According to r²SCAN+SOC, the (010) surface of Au2GaTe3 [Cc] (6.6 Å film) (remark: doubtful: it includes the strain energy of another functional's geometry) has a γ_surf of 0.30 J/m². According to SevenNet-l3i5 (machine-learned potential), Ge3SSnTe3 [#6] has a Voigt–Reuss–Hill shear modulus of 11.67 GPa, an isotropic Young's modulus in the Voigt–Reuss–Hill (VRH) scheme of 30.82 GPa, a Voigt-Reuss-Hill Poisson ratio ν_VRH of 0.320, an aggregate compressional wave velocity VP of 2.838 km s⁻¹, a polycrystalline transverse sound velocity of 1.461 km s⁻¹ and a Debye temperature (elastic) of 159.4 K. According to r2SCAN meta-GGA, the (0001) surface of Pt3Te8 [R-3] (3.6 Å film) has a vacuum work function of 3.99 eV. According to HSE06 hybrid DFT, a neutral Zr monovacancy (12-fold site) in In3MoZr4 [#123] (supercell size: 32 atoms, reference: pure elements) (remark: doubtful: it includes the strain energy of another functional's geometry) has a defect formation energy of 1.01 eV. At the r2SCAN meta-GGA level, N substituting for O in AlB2LuO6 [#148] (1 of 24 replaced) shows a total spin moment per cell of 1 μB and a highest spin magnetic moment among all atomic sites of 0.490 μB. At the r2SCAN meta-GGA level, Ta substituting for Hf in BiCuHfS4 [#74] (1 of 4 replaced) shows a substitutional energy of 2.31 eV. At the HSE06 hybrid DFT level, a neutral N monovacancy (5-fold site) in LaN2OTa [#26] (calculated in a cell of 40 atoms) shows a calculated widest band gap in the vicinity of the Fermi level of 1.035 eV and a calculated HOMO-LUMO gap of 0.000 eV. Experiment gives undoped LaN2OTa (monoclinic perovskite, C2/m) a band gap of 1.95 eV (powder, UV-vis diffuse reflectance). At the HSE06 hybrid DFT level, 2H-BaNiO3 [#194] shows a calculated widest band gap in the vicinity of the Fermi level of 3.251 eV and a calculated HOMO-LUMO gap of 3.251 eV. According to PBEsol+DMFT, La2MnRh3Sb4 [#21] has a largest persistent d-electron local moment in the paramagnet of 3.523 μB and a highest instantaneous on-site magnetic moment of the d electrons of 3.665 μB. At the r2SCAN meta-GGA level, Y3ZnAl2 [P-3m1] shows an E_form of -0.45 eV atom⁻¹. According to r2SCAN meta-GGA, CaCdFe2Ge4O12 [C2] has a volume of 12.1 Å³/atom. At the optB88-vdW level, the (100) surface of Cu2Zn3 [#43] (6.5-Å-thick slab) (remark: doubtful: the cells may differ in a second way, such as a distortion that only some of them made, so their differences needn't come from the stated change) shows a vacuum work function of 4.62 eV. At the BEEF-vdW level, Co substituting for As (3-fold site) in As2Se3 [#12] (1 of 12 replaced) shows a substitutional energy of 0.56 eV. At the DFT (PBEsol) level, a neutral H interstitial in AsCoHf [#62] (calculated in a cell of 24 atoms) shows a DOS within ~0.4 eV of EF of 0.477 states/eV per atom. At the vdW-DF level, a neutral Pd vacancy (8-fold site) in Hf3TiPd2 [P4mm] (24-atom cell) shows a DOS within ~0.4 eV of EF of 0.770 states/eV per atom. According to revTPSS, CaO4SiSr [#11] has a calculated widest band gap in the vicinity of the Fermi level of 4.775 eV and a calculated HOMO-LUMO gap of 4.775 eV. At the HSE06 hybrid DFT level, As2CuLaMg [#156] shows a hole effective mass (harmonic mean over directions) of 0.283 m0. At the DFT-LDA level, a neutral Ag-on-Pt antisite (next to 2 Ag, 2 Hf and 8 Pt) in HfPt6Ag [P4/mmm] (32-atom cell) shows a DOS within ~0.4 eV of EF of 0.745 states/eV per atom. At the DFT (PBEsol) level, Al2NiSr [#160] shows an incompressibility of 59 GPa. At the DFT-LDA level, the (001) surface of β-OsP4 (18.7-Å-thick slab) (remark: doubtful: it includes the strain energy of another functional's geometry) shows a γ_surf of 2.02 J/m². According to HSE06 hybrid DFT, the (110) surface of Mg3Rh4V [#123] (4.3-Å-thick slab) has a DOS within ~0.2 eV of EF of 0.322 states/eV per atom, a spin polarisation of the electronic states near the Fermi level of 51.75 % and a highest spin magnetic moment among all atomic sites of 1.522 μB. According to PET-OMat-S (machine-learned potential), MnPt2Ta [#139] has an E_form of -0.59 eV atom⁻¹. According to DFT (PBEsol), IrPtZnZr [#119] has a DOS within ~0.4 eV of EF of 0.312 states/eV per atom. At the r²SCAN+SOC level, the (0001) surface of AuPt3Sb8 [#148] (3.8-Å-thick slab) (remark: doubtful) shows a DOS within ~0.2 eV of EF of 0.422 states/eV per atom.